Computed values

rhombohedral BaTiO3 by OFR2 => V/N 13 Å³ per atom [experiment: volume = 12.83 Å³/atom (diffraction)]